First-principles data

| compound | space group | system | functional | theoretical E_g (direct) [eV] | lab value |
|---|---|---|---|---|---|
| Ca2AlBiO6 (calcium aluminum bismuth oxide) | Fm-3m | - | SCAN0 | 3.502 | - |
| Pb4 Se3 Sn1 Te2 | R-3m | - | PBEsol | 0.161 | - |
| CaSn2S3 | I4/mmm | - | TASK | 0.857 | - |
| Au1 O2 Se1 Tl5 | P4/mmm | in the unit cell of Cs5AuO2Se | evGW0@r2SCAN | 0.229 | - |
| Ga2 Li2 S6 Si1 | Cc | - | LMBJ | 3.838 | - |
| C3H2F6O4S2 | P2_1 | pressurized to 4 GPa | LDA | 5.343 | - |
| CH7P7O4 | Pc | biaxial ε_∥ = +2%, (100) plane | r2SCAN+D3(BJ)-ATM | 1.545 | - |
| CdI2-type HfSe2 | - | -1.5% uniaxial deformation along [0001] | r2SCAN+D3(BJ) | 1.697 | unstrained HfSe2 (1T, P-3m1): smallest direct gap 2.02 eV (reflectivity) |